First-principles data

SnSi3O8 [P2/m], +1.5% uniaxial strain along [001] / rigid-ion Morse (force field) / strain energy Es: 2.086 meV/atom / uniaxial normal stress (compression negative): 4.840 GPa
Cs2NaAlCl6 [Fm-3m] / PET-MAD-S 1.6 (machine-learned potential) / compression modulus: 23 GPa
α-GeSe [Pnma] / PBE+D2 (remark: doubtful: it includes the strain energy of another functional's geometry) / energy relative to the rock-salt phase: -11.29 meV/atom
MoSi4C5 [P3m1], +2.4% uniaxial strain along [11-20], other dimensions held / DFT-PBEsol / N(E) within ~0.2 eV of EF: 0.158 states/eV per atom / strain energy Es: 7.493 meV/atom / uniaxial normal stress (compression negative): 9.924 GPa
ZnCoFe2 [P4/mmm, #123], on the lattice of Fe2CoAl / PET-OMat-S (machine-learned potential) / compression modulus: 143 GPa
InTlMg2H6 [P4/mmm, #123], +2.4% biaxial strain in the (100) plane / DFT-PBE / unit-cell parameter c: 16.48 Å / crystal density: 4.643 g/cm^3 / mean NN distance: 2.181 Å / distance from indium to the closest atom in its first coordination shell: 2.832 Å / maximum first-shell bond length around indium: 2.893 Å / strain perpendicular to the (100) plane: -1.744 %
TaMn3Li2O8 [C2/m, #12] / PET-OMat-S (machine-learned potential) / volume per atom: 11 A^3/atom
MoWV2S8 [P-6m2, #187], -0.75% biaxial strain in the (0001) plane / DFT (LDA) (remark: doubtful) / strain energy Es: 1.611 meV/atom / direction-averaged in-plane stress σip (positive for tension): -2.221 GPa
AlGaB2N4 [P3m1, #156], -4.5% biaxial strain in the (0001) plane / HSE06@PBE / calculated band gap: 2.8 eV
Al3SbAs2O12 [C2, #5] / DFT-PBE / calculated band gap: 3.1 eV
V2Se3Te [Pmn2_1, #31], on the lattice of Mo2Se3Te / DFT (LDA) / calculated band gap: 0.0 eV
Nd2O2Se [P-3m1, #164] / DFT-PBEsol (remark: not the ground state) / volume per atom: 18 A^3/atom [experiment: volume 19.12 Å³/atom (diffraction)]
ZnHgS2 [R3m] / DFT-PBE / electron band mass: 0.06 m0
L12 Cu3Au [Pm-3m, #221], +0.75% shear strain between [110] and [001] / EAM (force field) / strain energy Es: 0.178 meV/atom / shear stress: 0.583 GPa
ScBiO3 [R3m, #160] / DFT-PBE / calculated band gap: 2.9 eV
HgMgAg2As2S6 [P1, #1] / DFT-PBEsol / calculated minimum direct band gap: 1.312 eV